DFT results

We ran PBE+D3(BJ) on a substitutional Br impurity at the Se site (site 2 of 2) in BiSb3Se2Te4 (space group #1) (1 in every 6 substituted) and found that its length of lattice vector a is 4.223 Å, its length of lattice vector b is 7.447 Å, its cell length c is 10.10 Å, its average of the 3 shortest interatomic distances from the doping site is 3.073 Å and its relative change in volume per atom is 1.454 %.
When a substitutional Al impurity at the Ni site in B2CLuNi2 (space group #139) (with 10% aluminum) is calculated with DFT (PBEsol), the length of lattice vector a is 3.430 Å, the cell length c is 10.66 Å, the average of the 4 shortest interatomic distances from the doping site is 2.191 Å and the relative change in volume per atom is 1.708 %.
We ran r2SCAN meta-GGA on a substitutional Hg impurity at the In site in InN4Sc3 (space group #13) (1 in every 4 substituted) and found that its length of lattice vector a is 5.576 Å, its length of lattice vector b is 6.448 Å, its cell length c is 5.601 Å, its average of the 6 shortest interatomic distances from the doping site is 2.403 Å and its relative change in volume per atom is 0.700 %.
We ran PBE+D3(BJ) on a substitutional P impurity at the Se site in Hf2SeTe3 (space group #156) (1 in every 4 substituted) and found that its length of lattice vector a is 3.830 Å, its cell length c is 13.30 Å, its average of the 3 shortest interatomic distances from the doping site is 2.565 Å and its relative change in volume per atom is 1.121 %.
We ran DFT (PBEsol) on a substitutional Pt impurity at the Pd site in CsCl-type LiPd (1 in every 16 substituted) and found that its length of lattice vector a is 2.937 Å, its average of the 8 shortest interatomic distances from the doping site is 2.540 Å and its relative change in volume per atom is -0.206 %.
When orthorhombic CuS is calculated with DFT (PBE), the length of lattice vector a is 3.774 Å, the length of lattice vector b is 6.642 Å, the cell length c is 16.41 Å, the mass density is 4.632 g/cm3, the mean nearest-neighbour (NN) spacing is 2.203 Å and the smallest interatomic separation is 2.120 Å. Measurements on it find a = 3.763, b = 6.568, c = 16.225 Å (8 K, diffraction, on the paper's own axes). Measurements on CuS (covellite, P63/mmc) find a density of 4.8 g/cm³.
When WSiC2 (space group R3m) is calculated with DFT (PBE), the length of lattice vector a is 3.111 Å, the cell length c is 16.86 Å, the mass density is 8.318 g/cm3, the mean nearest-neighbour (NN) spacing is 1.940 Å and the smallest interatomic separation is 1.880 Å.
When NiO (space group Fm-3m) is calculated with DFT (PBEsol) (remark: doubtful), the length of lattice vector a is 4.110 Å. Experimentally, it has a = 4.18 Å.
When B substituting for Si (site 2 of 6) in C2Si3 (space group Cm) (8.33% B) is calculated with DFT (PBEsol), the length of lattice vector a is 16.79 Å, the length of lattice vector b is 3.092 Å, the cell length c is 4.581 Å, the average distance from the dopant site to its nearest neighbor is 1.634 Å and the relative change in volume per atom is -3.943 %.
When a substitutional Fe impurity at the Co site in CoGe2Ni (space group #26) (doped with 12.5% iron, biaxially strained by +2% in the ordered crystal's own (100) plane) is calculated with DFT (PBE), the length of lattice vector a is 3.315 Å, the length of lattice vector b is 6.062 Å, the cell length c is 5.405 Å, the average of the 10 shortest interatomic distances from the doping site is 2.585 Å and the relative change in volume per atom is -0.038 %.
We ran DFT (PBEsol) on C2CrTi (space group #166) and found that its length of lattice vector a is 2.933 Å and its cell length c is 14.44 Å.
When InAl2N2As (space group I-4m2) is calculated with DFT-LDA, the length of lattice vector a is 3.469 Å and the cell length c is 15.18 Å.